Calculated properties

Formula, Space group, Case, Functional, Remark, Result, experiment
BaYCu2Si2 (barium yttrium copper silicide), P-3m1, in the unit cell of BaYCu2Ge2, LDA, -, computed band gap 0.00 eV, -
Fe3Co6Ni2Pd4 intermetallic, Cm, "Cm-type order, 67% pairs of dissimilar atoms", HSE, -, largest single-site spin moment (m_max) 3.287 μB, -
Cs2AuAs (cesium gold arsenide), Cmcm, -, SevenNet-0 (machine-learned potential), without LO-TO splitting, maximum zone-center phonon frequency (no LO-TO splitting) 185 cm^-1, -
Sc8VCu2 intermetallic, C2/m, -, MACE-MPA-0 (machine-learned potential), -, volume 21.0 A^3/atom, -
Ba2Mn3Sb2O2, I4/mmm, -, PET-OMat-S (machine-learned potential), doubtful: it relaxed to a cell whose proportions differ from the given one's by over 8%, lowest q = 0 optical phonon frequency ν_opt (minus sign if imaginary) 55.44 cm^-1, -
3R-AgAlO2, -, +1.5% [11-20] uniaxial strain, HLE16, -, optical absorption threshold at 10 per micron 3.745 eV; 589 nm reflectivity 12.36 %; 589 nm refractive index 2.084; extinction coefficient κ (λ = 589 nm) 0.000; 193 nm refractive index 1.227; extinction coefficient κ (λ = 193 nm) 1.018, -
C15H10O2, P-1, at 0.5 GPa, BEEF-vdW, doubtful: the cell isn't fully relaxed, volume 10.0 A^3/atom, "C15H10O2 (P-1) at ambient pressure: volume 9.78 Å³/atom (296 K, diffraction)"
P3Se2S2, C2/m, -, r²SCAN, -, volume 22.7 A^3/atom, -
HfTi2PdNi3P4, Pm, at 4 gigapascals, optB88-vdW, -, DOS within ~0.4 eV of E_F 0.376 states/eV per atom, -
Sn2Cd2Se3Te, C2/m, at 1.5 gigapascals, r²SCAN, -, computed band gap 0.00 eV, -
Ca3Cu3Ga6Sn2Si, C2, at 6 gigapascals, LDA, -, DOS within ~0.4 eV of E_F 0.224 states/eV per atom, -
NiWSb2, P63/mmc, -, PBEsol+DMFT, -, maximum long-time d-shell magnetic moment in the paramagnetic phase 0.039 μB; largest instantaneous d-shell moment m_inst 0.947 μB; quasiparticle mass renormalization 1.083, -
PdSe (palladium selenide), P6_3mc, -, r2SCAN+rVV10, -, DOS within ~0.2 eV of E_F 0.829 states/eV per atom; mean Fermi speed 4.816 10⁵ m/s; relative energy E_rel (reference: R-3m structure) 152.6 meV atom⁻¹, -
V5Ru4Co, P4/mmm, -1.5% biaxial strain in the (001) plane, r²SCAN, -, volume 13.1 A^3/atom, -
BaSrRu2O6 (barium strontium ruthenium oxide), Imm2, +1.5% [001] uniaxial strain, r²SCAN, -, volume 12.7 A^3/atom, -
TiFeSi2 (titanium iron silicide), Fm-3m, -, r²SCAN, -, DOS within ~0.2 eV of E_F 0.624 states/eV per atom; mean Fermi speed 3.776 10⁵ m/s; spin polarization ratio near the Fermi energy 7.17 %; largest single-site spin moment (m_max) 1.368 μB, -
TaPtSi (tantalum platinum silicide), P-62m, -, LAK, -, E_f -0.68 eV/atom, -
Mg6SnO8 (magnesium tin oxide), Fm-3m, under biaxial strain of -1.5% in the (001) plane, HSE, -, computed band gap 5.63 eV, -
C12H20CoN2O12, C2/m, at 1.5 GPa, r2SCAN+rVV10, -, largest single-site spin moment (m_max) 2.670 μB, -
Cd3Hg5S4Se4, P3m1, -, Stillinger-Weber (force field), -, modulus of rigidity (Hill average) 26.04 GPa; Young's modulus (Voigt–Reuss–Hill average) 68.08 GPa; elastic stiffness coefficient c11 96.26 GPa; elastic stiffness coefficient c12 42.57 GPa; elastic stiffness coefficient c13 38.17 GPa; elastic stiffness coefficient c33 99.63 GPa, -
C2H4N2O2, P2_1/c, -, evGW0@r2SCAN, -, computed band gap 6.70 eV, -
NbV2Si (niobium vanadium silicide), Ama2, under biaxial strain of -0.5% in the (100) plane, HSE, -, "DOS within ~0.2 eV of E_F 0.698 states/eV per atom; energy relative to the unstrained structure 0.829 meV atom⁻¹; average in-plane normal stress (+ tensile, − compressive) -2.001 GPa", -
Al4GaN4As, I-4m2, -1.5% [001] uniaxial strain, GGA-PBEsol, -, 193 nm refractive index 2.245; extinction coefficient κ (λ = 193 nm) 2.111, -
Ca4Cu8PbGeAs6, I-42m, -, HSE, -, volume 18.5 A^3/atom, -
C2HgN2Se2, P2_1/c, -1% [010] uniaxial strain, HSE06+D3, -, volume 22.5 A^3/atom, -
MgScIn6 intermetallic, P4/mmm, -, SOGGA11, -, E_f -0.20 eV/atom, -
tetragonal HfO2, -, +1.6% [110] uniaxial strain, AK13, -, CBM effective mass 0.90 m₀, -
Fe3PdPtNi7 intermetallic, Pmmm, -, r²SCAN, -, DOS within ~0.4 eV of E_F 0.657 states/eV per atom; spin polarization ratio near the Fermi energy -53.94 %; modulus of rigidity (Hill average) 98.10 GPa; Young's modulus (Voigt–Reuss–Hill average) 254.7 GPa; largest single-site spin moment (m_max) 3.334 μB; ν_H 0.298, -
Pt2Ni3IrAl6 intermetallic, Amm2, -, r²SCAN, -, volume 12.9 A^3/atom, -
CdZn5Se4Te2, P31m, under biaxial strain of +1.6% in the (0001) plane, HSE, -, "computed lowest direct bandgap 1.852 eV; energy relative to the unstrained structure 4.076 meV atom⁻¹; average in-plane normal stress (+ tensile, − compressive) 1.696 GPa", -
WSSe, P3m1, under biaxial strain of +0.75% in the (0001) plane, HSE06+D3, -, (0001) out-of-plane strain -0.357 %, -
RuNiCu5Al intermetallic, Pmm2, at 8 gigapascals, GGA-PBEsol, -, volume 11.4 A^3/atom, -